1. rhombohedral Cu1 Rh3 (R-3m), (11-20) surface, 8.0 Å thin film: r2SCAN+SOC electronic DOS in a window of about ±0.2 eV centered on the Fermi energy 1.286 states/eV per atom
2. NbRhNi (Amm2), (100) surface, 5.8 Å film: r²SCAN electronic DOS in a window of about ±0.2 eV centered on the Fermi energy 0.645 states/eV per atom
3. cubic Ba1 Ga1 Pt1 (P213), (001) surface, 10.2 Å thin film: r2SCAN+rVV10+SOC electronic DOS in a window of about ±0.2 eV centered on the Fermi energy 0.464 states/eV per atom
4. Au2Cu13 (P-1), (010) surface, 10.8 Å film: GGA-PBEsol electronic DOS in a window of about ±0.2 eV centered on the Fermi energy 0.299 states/eV per atom
5. ScAuZnIn (F-43m), (110) surface, 7.0 Å film: r2SCAN+SOC (remark: doubtful) electronic DOS in a window of about ±0.2 eV centered on the Fermi energy 0.576 states/eV per atom
6. tetragonal Ag1 Rh1 Ti4 (P4/mmm), (110) surface, 6.4 Å thin film: r²SCAN electronic DOS in a window of about ±0.2 eV centered on the Fermi energy 1.469 states/eV per atom
7. Hf5 In2, film, in (100) orientation,, around 13 Å thick, {211} surface in the parent cubic setting, substitutional Sc on the outermost Hf sites: HSEsol+SOC electronic DOS in a window of about ±0.2 eV centered on the Fermi energy 0.736 states/eV per atom
8. Ag3SF2 (Immm), (010) surface, 7.3 Å film: optB88-vdW electronic DOS in a window of about ±0.2 eV centered on the Fermi energy 0.288 states/eV per atom
9. TaNb2C2 (R-3m): GGA-PBEsol electronic DOS in a window of about ±0.2 eV centered on the Fermi energy 0.375 states/eV per atom, G_VRH 141.7 GPa, Young's modulus E in the Hill approximation 360.9 GPa, c11 491.4 GPa, c12 117.6 GPa, c13 179.0 GPa
10. VMoN2 (P-6m2), (11-20) surface, 4.2 Å film: r²SCAN electronic DOS in a window of about ±0.2 eV centered on the Fermi energy 0.705 states/eV per atom
11. orthorhombic Au4 Si1 (C2221), (110) surface, 14.0 Å thin film: GGA-PBEsol (remark: doubtful) electronic DOS in a window of about ±0.2 eV centered on the Fermi energy 0.177 states/eV per atom
12. Mn3 N2, film, in (101) orientation,, thickness ≈ 11 Å, Fe substituted for the outermost Mn: vdW-DF-C09 electronic DOS in a window of about ±0.2 eV centered on the Fermi energy 0.976 states/eV per atom, spin polarization near the Fermi level 20.21 %, maximum local spin moment 2.281 μ_B
13. tetragonal Al1 Ga2 Ir3 (P4/mmm), (110) surface, 8.5 Å thin film: GGA-PBEsol (remark: doubtful) electronic DOS in a window of about ±0.2 eV centered on the Fermi energy 0.453 states/eV per atom
14. rhombohedral ordered InP0.25As0.75 (R-3m), (11-20) surface, 9.9 Å thin film: r2SCAN+D3(BJ) electronic DOS in a window of about ±0.2 eV centered on the Fermi energy 0.379 states/eV per atom
15. Cr1 Nb1 Ru1 Ta1, film, in (110) orientation,, thickness ≈ 11 Å, V substituted for the outermost Cr: HSE electronic DOS in a window of about ±0.2 eV centered on the Fermi energy 0.463 states/eV per atom, spin polarization near the Fermi level -11.73 %, maximum local spin moment 2.088 μ_B
16. hexagonal Ca2 Ga6 Y1 (P6/mmm): WC (remark: doubtful) electronic DOS in a window of about ±0.2 eV centered on the Fermi energy 0.429 states/eV per atom
17. tetragonal Ag1 Ta1 Zr1 (P4/nmm), (100) surface, 8.5 Å thin film: TASK electronic DOS in a window of about ±0.2 eV centered on the Fermi energy 0.796 states/eV per atom
18. tetragonal Fe1 Ni2 Pt1 (I4/mmm), (100) surface, 3.6 Å thin film: HSE (remark: doubtful: the cells may be in different spin or electronic states, so their differences needn't come from the stated change) electronic DOS in a window of about ±0.2 eV centered on the Fermi energy 0.238 states/eV per atom, spin polarization near the Fermi level 16.37 %
19. orthorhombic In1 Ti5 (Amm2), (010) surface, 8.8 Å thin film: r2SCAN+D3(BJ) electronic DOS in a window of about ±0.2 eV centered on the Fermi energy 1.304 states/eV per atom
20. tetragonal Ca6 Ga1 Zn1 (I4/mmm), (100) surface, 13.1 Å thin film: HSE electronic DOS in a window of about ±0.2 eV centered on the Fermi energy 0.674 states/eV per atom
21. tetragonal Ag1 Pr1 Sb2 (P4/nmm): r²SCAN electronic DOS in a window of about ±0.2 eV centered on the Fermi energy 0.325 states/eV per atom, spin polarization near the Fermi level 28.03 %, maximum local spin moment 2.105 μ_B; vs lab value: ordered moment = 2.95 μB (for Pr, 1.4 K, neutron powder diffraction)
22. tetragonal Ba2 Ir1 O4 (I4/mmm), (100) surface, 10.0 Å thin film: HSE electronic DOS in a window of about ±0.2 eV centered on the Fermi energy 0.305 states/eV per atom
23. hexagonal Ag1 Al1 Y1 (P-6m2): HSE electronic DOS in a window of about ±0.2 eV centered on the Fermi energy 0.333 states/eV per atom
24. orthorhombic B4 V3 (Immm), (010) surface, 7.5 Å thin film: r²SCAN electronic DOS in a window of about ±0.2 eV centered on the Fermi energy 0.627 states/eV per atom